When a neutral Se vacancy in 2H-WSSe (P63mc) (24-atom cell, from the pure elements) is calculated with LDA (remark: doubtful: it includes the strain energy of another functional's geometry), the defect formation energy is 3.3 eV. When GePdPtSi(100) surface (#31) (slab thickness = 5.4 Å) is calculated with PBEsol (remark: doubtful: it includes the strain energy of another functional's geometry), the surface energy is 1.6 J/m2. When Ga2InP3(010) surface (#44) (slab thickness = 11.8 Å) is calculated with revPBE, the ionization energy is 5.2 eV. When a sheet of Ge2SSe is calculated with HSE06, the electron affinity is 3.0 eV. When Ge substituting for Si (next to 2 Mo, 4 Pt and 2 Si) in MoPt2Si3 (Pmc21) (1 in 12) is calculated with PBE, the density of states within about 0.4 eV of the Fermi level is 0.216 states/eV per atom. When a neutral Zr antisite on the Hf site in ordered Hf0.5Zr0.5C (#166) (28 atoms per supercell, pure elements as reference) is calculated with PBE (remark: doubtful: it includes the strain energy of another functional's geometry), the defect formation energy is 0.1 eV. When a neutral missing Zr atom (4-fold site) in HfO8TiZr2 (#82) (supercell of 24 atoms) is calculated with r2SCAN, the calculated widest gap near the Fermi level is 2.619 eV and the calculated gap between filled and empty levels is 0.510 eV. When a thin (10-10)-oriented layer of AgLi (around 8 angstroms thick, outermost lithium swapped out for zinc) is calculated with PBE, the work function is 4.2 eV. We ran PBEsol on a neutral native Bi interstitial in BiMg3Sb (#156) (-0.8% biaxial strain in the (0001) plane, 45-atom supercell) and found that its largest shift of a host atom is 0.151 Å. We ran HSE06 on SrCu2B2O6 (I4/mcm) (remark: not the ground state) and found that its largest spin moment on one atom is 0.703 μB. When ordered Sn0.5Si0.5O2(100) surface (#4) (slab thickness = 4.6 Å) is calculated with PBE+D3(BJ), the calculated band gap is 2.8 eV. When FeNi(10-10) surface (#166) (slab thickness = 5.7 Å) is calculated with PBEsol, the mean distance to the nearest neighbour is 2.412 Å, the distance between the film's outermost nuclei is 4.832 Å and the shortest distance between two atoms is 2.392 Å. When Si4TiW(110) surface (#22) (slab thickness = 8.0 Å) is calculated with PBE (remark: doubtful: it includes the strain energy of another functional's geometry), the surface energy is 2.4 J/m2. We ran AM05 on the (100) surface of silicon carbide (SiC) (#40) (slab thickness = 5.7 Å) (remark: doubtful: it includes the strain energy of another functional's geometry) and found that its surface energy is 0.3 J/m2. Experiment gives SiC (hexagonal, P63mc) a mean surface energy of 3 J/m². When Bi substituting for Zn in Li3Zn (Fm-3m) (1 in 8) is calculated with PW91, the density of states within about 0.4 eV of the Fermi level is 0.398 states/eV per atom. We ran PW91 on NiPd(10-10) surface (#166) (slab thickness = 5.4 Å) and found that its work function is 4.7 eV. When MnP-type WP (Pnma) is calculated with PBE, the lattice constant a is 5.760 Å, the lattice constant b is 3.270 Å, the lattice constant c is 6.249 Å, the density is 12.12 g/cm³, the mean distance to the nearest neighbour is 2.475 Å and the shortest distance between two atoms is 2.475 Å. In experiments on WP (Pnma), a = 5.717, b = 3.238, c = 6.219 Å (diffraction, on the paper's own axes) and the density is 12.365 g/cm³ (X-ray). When the (10-10) surface of Ti (P6/mmm) (10.6 Å film) is calculated with WC, the calculated band gap is 0.0 eV. When bulk Ti (P63/mmc) is measured, the band gap is 0 eV (a metal, no gap). When a neutral missing O atom in low quartz (silica) (27-atom supercell, Si-rich conditions) is calculated with PBEsol+D3 (remark: doubtful: it includes the strain energy of another functional's geometry), the defect formation energy is 1.2 eV. We ran PBEsol on KLaO6Ti2(100) surface (#121) (slab thickness = 5.5 Å) and found that its electron affinity is 2.0 eV. We ran PET-OMat-S (machine-learned potential) on the (110) surface of aluminum arsenide (AlAs) (slab thickness = 4.1 Å) and found that its surface energy is 0.6 J/m2. When a P-on-N substitution (next to 2 Nb and 3 Ta) in ordered Ta0.5Nb0.5N (#174) (1/18 substitution) is calculated with r2SCAN (remark: doubtful: it includes the strain energy of another functional's geometry), the substitution energy is 4.0 eV. When a thin (110)-oriented layer of FePt (around 8 angstroms thick, outermost iron swapped out for manganese) is calculated with LDA, the net moment is 1.8 μB/atom. When the (10-10) surface of wurtzite SiGe (P63mc) (10.2 Å film, hydrogen-capped) is calculated with optB88-vdW, the electron affinity is 3.7 eV.